Simulation summary

When ScAl3C3 [P63/mmc] (+2.25% biaxial strain in the (0001) plane) is calculated with GGA-PBEsol, the cell volume per atom is 12 Å³ per atom. As measured, unstrained ScAl3C3 (P63/mmc) has a volume of 11.68 Å³/atom (diffraction).
When tantalum tin sulfide (TaSnS$_4$) [P2/m] is calculated with PBE+D3(BJ), the cell volume per atom is 21 Å³ per atom.
We ran PBE+rVV10L on Ti3InN4 [Pm-3m] and found that its cell volume per atom is 10 Å³ per atom.
We ran SevenNet-l3i5+D3(BJ) (machine-learned potential) on ZrSnSSe$_3$ [P3m1] (-1.2% (0001) biaxial strain) and found that its cell volume per atom is 24 Å³ per atom.
We ran LAK on cadmium antimonide [Pbca] and found that its cell volume per atom is 32 Å³ per atom. As measured, it has a volume of 28.46 Å³/atom (diffraction).
We ran GGA-PBEsol on YGa2InN4 [I-4m2] and found that its cell volume per atom is 12 Å³ per atom.
When WNbS3Se [P3m1] is calculated with PBE+D3(BJ), the cell volume per atom is 19 Å³ per atom.
When Hf3NbC4 [Pm-3m] is calculated with GGA-PBE, the cell volume per atom is 12 Å³ per atom.
We ran PET-MAD-S 1.6 (machine-learned potential) on indium aluminum antimonide (InAlSb$_2$) [R3m] and found that its cell volume per atom is 32 Å³ per atom.
When h-ScN [P63/mmc] (started as wurtzite) is calculated with GGA-PBEsol, the cell volume per atom is 13 Å³ per atom. In the lab, ScN (Fm-3m) shows a volume of 10.94 Å³/atom (diffraction).
When cubic indium phosphide [F$\bar{4}$3m] is calculated with GGA-PBEsol, the cell volume per atom is 25 Å³ per atom. When InP (F-43m) is measured, the volume is 25.03 Å³/atom (diffraction).
When Ge$_2$SiN$_4$ [Imma] (Imma starting geometry no. 1) is calculated with MACE-MPA-0 (machine-learned potential), the cell volume per atom is 10 Å³ per atom.
We ran PBE+U on strontium copper vanadium fluoride (SrCuVF$_6$) [P$\bar{3}$1c] and found that its cell volume per atom is 15 Å³ per atom.
When tantalum niobium carbide (TaNbC$_2$) [Pmm2] is calculated with GGA-PBEsol, the cell volume per atom is 11 Å³ per atom.
We ran PET-OMat-S (machine-learned potential) on intermetallic RuIr$_3$Sn$_4$ [R3] and found that its cell volume per atom is 18 Å³ per atom.
We ran GGA-PBEsol on iron gallium carbide (Fe$_6$Ga$_2$C) [P4/mmm] (-3.6% (100) biaxial strain) and found that its cell volume per atom is 10 Å³ per atom.
When TaNbSe3 [P21/m] (at 2 GPa) is calculated with PET-MAD-S 1.6 (machine-learned potential), the cell volume per atom is 20 Å³ per atom.
When HfZrNi2Al2 [Amm2] (+1% biaxial strain in the (001) plane) is calculated with PET-OMat-S (machine-learned potential), the cell volume per atom is 16 Å³ per atom.
We ran PBE+U on sodium gadolinium nickel oxide (NaGdNi$_6$O$_8$) [R3] and found that its cell volume per atom is 11 Å³ per atom.
When GaB$_3$As$_2$Sb$_2$ [P3m1] (uniaxially strained by +1.6% along [0001]) is calculated with SevenNet-l3i5 (machine-learned potential), the cell volume per atom is 18 Å³ per atom.
We ran GGA-PBE on intermetallic NiAl$_2$In [P2/m] (+1.2% (001) biaxial strain) and found that its cell volume per atom is 17 Å³ per atom.
We ran r²SCAN on CdP2 [Pa-3] and found that its cell volume per atom is 22 Å³ per atom. Experimentally, CdP2 (Pna21) has a volume of 23.07 Å³/atom (diffraction).
We ran MACE-MPA-0+D3(BJ) (machine-learned potential) on SnSiO$_4$ [Cmmm] (under 8 GPa) and found that its cell volume per atom is 10 Å³ per atom.
When GdCo5 [P6/mmm] is calculated with SevenNet-l3i5 (machine-learned potential) (remark: not the ground state), the cell volume per atom is 14 Å³ per atom. As measured, it has a volume of 14.16 Å³/atom (diffraction).
When CuZnSTe [R3m] is calculated with MACE-MPA-0 (machine-learned potential), the cell volume per atom is 23 Å³ per atom.
When CoBi$_2$GeO$_6$ [R3] (-0.75% (0001) biaxial strain) is calculated with DFT-LDA, the cell volume per atom is 11 Å³ per atom.
We ran GGA-PBE on InGa2AlO6 [Cm] and found that its cell volume per atom is 12 Å³ per atom.
When In$_3$GaTe$_2$Se$_2$ [F222] (-0.75% (010) biaxial strain) is calculated with GGA-PBE, the cell volume per atom is 30 Å³ per atom.
When zirconium molybdenum nitride (ZrMoN$_2$) [R$\bar{3}$m] is calculated with r²SCAN, the cell volume per atom is 11 Å³ per atom.
When tantalum niobium selenide (TaNbSe$_5$) [Pmm2] is calculated with GGA-PBEsol (remark: doubtful: it relaxed to a cell whose proportions differ from the given one's by over 8%), the cell volume per atom is 31 Å³ per atom.
We ran PET-OMat-S (machine-learned potential) on intermetallic Ni$_4$InGaSn$_2$ [Pmmm] and found that its cell volume per atom is 15 Å³ per atom.
When niobium vanadium oxide (NbVO$_4$) [Cmmm] is calculated with r²SCAN, the cell volume per atom is 11 Å³ per atom.